DFT results

| Crystal | Space group | Case | Method | Result | experiment |
|---|---|---|---|---|---|
| SnSi₄Ge₅ | I4̄m2, No. 119 | - | GFN1-xTB (tight binding) | lowest zone-center optical phonon frequency (negative if imaginary) 38.37 cm⁻¹ | - |
| magnesium sulfate (MgSO₄) | I4̄, No. 82 | - | GGA-PBEsol | lowest zone-center optical phonon frequency (negative if imaginary) 81.24 cm⁻¹; mean electronic dielectric constant ε∞ 1.971; directionally averaged long-wavelength refractive index 1.404; refractive index difference ne − no 0.003 | MgSO4 (orthorhombic, Cmcm): refractive index = 1.56 (at 589 nm, single value) |
| TaWMoP₃ | R3, No. 146 | - | GGA-PBE | electronic DOS in a window of about ±0.2 eV centered on the Fermi energy 0.484 states/eV per atom | - |
| Ge₃Si₇ | R3m, No. 160 | -1.6% biaxial strain in the (010) plane | GGA-PBEsol | unit-cell parameter c 46.93 Å; theoretical density 3.370 g/cm3; mean nearest-neighbour (NN) spacing 2.347 Å; shortest bond length from Si to its first coordination sphere 2.325 Å; distance from Si to its farthest first-shell neighbor 2.384 Å; (010) out-of-plane strain 0.895 % | - |
| anatase TiO2 | I41/amd | - | PET-MAD-S 1.6 (machine-learned potential) | Voigt–Reuss–Hill shear modulus 52.33 GPa; Hill-averaged Young's modulus 143.3 GPa; energy relative to the C2/c phase -133.8 meV/atom; νH 0.369; longitudinal acoustic velocity (polycrystalline average) 8.038 km s⁻¹; transverse wave speed cT in a polycrystalline solid 3.663 km s⁻¹ | TiO2 (P42/mnm): longitudinal speed of sound = 9.26 km/s (Voigt-Reuss-Hill average of measured elastic constants), transverse speed of sound = 5.14 km/s (Voigt-Reuss-Hill average of measured elastic constants); TiO2 (phase not stated): shear modulus = 112 GPa (298 K, isotropic average from single-crystal elastic constants), Poisson's ratio = 0.28 (polycrystal, 298 K); TiO2 (tetragonal): Young's modulus = 283 GPa |
| Ta₄WTi₂C₇ | Cm, No. 8 | -2.4% biaxial strain in the (001) plane | PBEsol+SOC | calculated energy band gap 0.00 eV | - |
| rhenium sulfide selenide (ReSeS) | - | two-dimensional structure | GGA-PBEsol | electronic DOS in a window of about ±0.2 eV centered on the Fermi energy 0.740 states/eV per atom | - |
| Cs4Pb3GeBr12 | Im-3m | - | LAK | electron effective mass m* 0.24 m_0 | - |
| InSbNP | P3m1, No. 156 | - | HSE06@PBE | calculated minimum direct band gap 0.814 eV | - |
| SnSc₂HfO₆ | P4/mmm, No. 123 | at 6 GPa | GGA-PBE | electron effective mass m* 0.38 m_0 | - |
| ZrHfO4 | I-4m2 | - | GGA-PBEsol | lowest zone-center optical phonon frequency (negative if imaginary) 127.1 cm⁻¹; mean electronic dielectric constant ε∞ 4.308; directionally averaged long-wavelength refractive index 2.076; refractive index difference ne − no -0.036 | - |
| WMoS₄ | - | two-dimensional structure, -1% uniaxial strain in its plane, at right angles to a shortest lattice vector | HSE06@PBE | calculated energy band gap 2.30 eV | - |
| BiSb₃Zr₄O₁₄ | R3̄m, No. 166 | - | HSE06@PBE | calculated energy band gap 3.21 eV | - |
| Ti₃PtSi₄ | Pm, No. 6 | - | GGA-PBEsol | electronic DOS in a window of about ±0.2 eV centered on the Fermi energy 0.632 states/eV per atom | - |
| CoPdAgIn | F-43m | at 4 GPa | r2SCAN+rVV10 | magnetic moment 0.51 μB/atom | - |
| Mo₂SeTe₃ | P6̄m2, No. 187 | -2% biaxial strain in the (0001) plane | rev-vdW-DF2 | (0001) out-of-plane strain 1.031 % | - |
| Nb2Se5 | I4/mmm | at 7.5 GPa | GGA-PBEsol | mean atomic volume 24.1 A^3/atom | - |
| gold(I) bromide (AuBr) | P4₂/ncm, No. 138 | - | GW (G0W0@PBE) | calculated energy band gap 2.59 eV | - |
| ZrTaC₂ | Fd3̄m, No. 227 | - | PW91 | heat of formation -0.91 eV/atom | - |
| Ho₃Cr₃B₇P | Pmm2, No. 25 | - | GGA-PBE | a 3.105 Å; lattice constant b 3.226 Å; unit-cell parameter c 16.51 Å | - |
| In₅AgTe₃ | P6̄2m, No. 189 | - | GGA-PBEsol | calculated energy band gap 0.00 eV | - |
| Al₃As₂PO₁₂ | C2, No. 5 | +0.8% uniaxial strain along [001] | CHGNet 0.3.0 (machine-learned potential) | mean atomic volume 14.8 A^3/atom | - |
| TaVSe5 | I4mm | - | revPBE | magnetic moment 0.12 μB/atom | - |
| NbTiSi₄ | C2/m, No. 12 | +0.75% biaxial strain in the (001) plane | rSCAN | electronic DOS in a window of about ±0.4 eV centered on the Fermi energy 0.383 states/eV per atom | - |
| TaMo | Cmmm, No. 65 | - | GGA-PBEsol | electronic DOS in a window of about ±0.2 eV centered on the Fermi energy 0.708 states/eV per atom; mean Fermi velocity ⟨vF⟩ 6.639 10⁵ m/s | - |
| Ta3WMo2 | Amm2 | -2.25% uniaxial strain along [010], other dimensions held | GGA-PBE | electronic DOS in a window of about ±0.2 eV centered on the Fermi energy 0.677 states/eV per atom | - |
| Cu | Fm-3m | - | r2SCAN+rVV10 | c44 97.54 GPa; νH 0.345; longitudinal acoustic velocity (polycrystalline average) 5.223 km s⁻¹; transverse wave speed cT in a polycrystalline solid 2.543 km s⁻¹; θD^el 378.6 K | C44 = 75 GPa (from elastic measurements), Poisson's ratio = 0.35 (annealed), longitudinal speed of sound = 4660 m/s (ultrasonic), transverse speed of sound = 2320 m/s, or 2.32 km/s (A1 (fcc)), Debye temperature = 315 K (3-layer polytype, calorimetric, Debye curve matched to heat capacity at half of 3R) |
| HfWN₂ | P3̄m1, No. 164 | - | WC | electronic DOS in a window of about ±0.2 eV centered on the Fermi energy 0.218 states/eV per atom; mean Fermi velocity ⟨vF⟩ 4.250 10⁵ m/s | - |
| KCaCO₃F | P6̄m2, No. 187 | -2.4% biaxial strain in the (0001) plane | HSE06@PBE | calculated minimum direct band gap 6.273 eV | - |
| V₃Hf₂Ta₃C₈ | Pm, No. 6 | +2% biaxial strain in the (100) plane | r2SCAN+rVV10 | electronic DOS in a window of about ±0.4 eV centered on the Fermi energy 0.459 states/eV per atom | - |
| silicon disulfide (SiS₂) | P4₂/mnm, No. 136 | - | GGA-PBEsol | mean atomic volume 17.2 A^3/atom | SiS2 (I-42d): volume = 21.34 Å³/atom (diffraction) |
| lead(II) oxide (PbO) | - | two-dimensional structure, +1.5% biaxial strain in its plane | TPSS | ionization potential (IP) 4.46 eV | - |